Computed values

rutile TiO2 (space group P42/mnm) (+1.2% biaxial strain in the (100) plane) was studied in GFN1-xTB (tight binding), where its volume per atom equals 9.4 Å³ per atom. Experiment gives unstrained TiO2 (P42/mnm) a volume of 10.39 Å³/atom (300 K, diffraction). magnesium zinc oxide (MgZnO2) (space group P-4m2) (+1% biaxial strain parallel to (001)) was studied in WC, where its volume per atom equals 11.9 Å³ per atom. Within vdW-DF, niobium tungsten titanium oxide (NbWTi2O8) (space group Pm) is found to have a volume per atom of 11.5 Å³ per atom. Within LDA, NaCl-type YSb is found to have a volume per atom of 27.8 Å³ per atom. In the lab, it shows a volume of 29.28 Å³/atom (diffraction).